When CaFe₃O₆ (R3̄, no. 148) is calculated with r²SCAN+U, the calculated energy gap is 0.68 eV. When ZrVGe (I4/mmm, no. 139) is calculated with GGA-PBEsol, the calculated energy gap is 0.00 eV. We ran GW (G0W0@r²SCAN) on RbScS₂ (R3̄m, no. 166) (start: r²SCAN) and found that its calculated energy gap is 3.47 eV. We ran r²SCAN+U on CsFe(SO₄)₂ (P3̄m1, no. 164) and found that its calculated energy gap is 2.20 eV. We ran r²SCANh on Li2TaSbO6 (R-3) and found that its calculated energy gap is 4.78 eV. When Ga₂GeO₅ (Cc, no. 9) is calculated with r²SCAN+U+rVV10, the calculated energy gap is 3.39 eV. We ran r²SCAN+rVV10 on CsAuCl₆ (R3̄m, no. 166) and found that its calculated energy gap is 0.80 eV. We ran r²SCAN on LT-lithium cobalt oxide and found that its calculated energy gap is 1.96 eV. When vanadium(III) oxyfluoride (VOF) (P2₁/c, no. 14) is calculated with GGA-PBE, the calculated energy gap is 0.00 eV. We ran r²SCAN on AlPO4 (I-4) and found that its calculated energy gap is 6.51 eV. In experiments on AlPO4 (phase not stated), the optical gap is 8.1 eV. We ran r²SCAN on Au3In (P63/mmc) and found that its calculated energy gap is 0.00 eV. We ran GGA-PBE on Ta2Ir2InSb (I-42d) and found that its calculated energy gap is 0.71 eV. We ran HSE on rubidium tribromide (RbBr₃) (I4/mcm, no. 140) and found that its calculated energy gap is 2.98 eV. We ran r²SCAN+rVV10 on SrEuMgH6 (P3m1) and found that its calculated energy gap is 0.74 eV. We ran r²SCAN on MoBe4C3 (R-3m) and found that its calculated energy gap is 0.00 eV. When Hf₉Os₄Si (P6₃/mmc, no. 194) is calculated with r²SCAN, the calculated energy gap is 0.00 eV. We ran HSE on Cs₂BaSrI₆ (P2₁/m, no. 11) and found that its calculated energy gap is 4.48 eV. When TaNiP (P6̄2m, no. 189) is calculated with GGA-PBE, the calculated energy gap is 0.00 eV. We ran HSEsol on half-Heusler LiMgSb and found that its calculated energy gap is 1.60 eV. We ran r²SCAN+rVV10 on Cs₂LiAuCl₆ (I4/mmm, no. 139) and found that its calculated energy gap is 1.48 eV. When ScZr₂CS₂ (R3̄m, no. 166) is calculated with r²SCAN, the calculated energy gap is 0.00 eV. When LiMgVO₄ (I4̄, no. 82) is calculated with HSE, the calculated energy gap is 5.40 eV. Experimentally, LiMgVO4 (Cmcm) has a band gap of 3.43 eV (powder, UV-Vis diffuse reflectance). When CsYb₂I₄Cl (I4/mcm, no. 140) is calculated with r²SCAN+rVV10, the calculated energy gap is 0.80 eV. When Li2SrGeO4 (Pmn21) is calculated with HSE, the calculated energy gap is 5.84 eV. When Ta₂VRh (Fm3̄m, no. 225) is calculated with r²SCAN, the calculated energy gap is 0.00 eV. We ran HSE on Mn₂ZnAs₂ (Cm, no. 8) and found that its calculated energy gap is 0.86 eV. When Cu₂ZnAl₂Se₅ (C222, no. 21) is calculated with HSE, the calculated energy gap is 1.98 eV. We ran r²SCAN on Co₂Al₃Si₃ (I4̄m2, no. 119) and found that its calculated energy gap is 0.00 eV. We ran GW (G0W0@r²SCAN) on MgZn₂As₂ (P3̄m1, no. 164) and found that its calculated energy gap is 0.89 eV. We ran HSE on ScIrF₆ (R3̄, no. 148) and found that its calculated energy gap is 4.24 eV. When Cs₄Fe₃F₁₃ (P2/m, no. 10) is calculated with r²SCAN+U, the calculated energy gap is 3.54 eV. We ran an optimally tuned hybrid with spin-orbit coupling on Mg₃WN₄ (Pmn2₁, no. 31) and found that its calculated energy gap is 5.25 eV.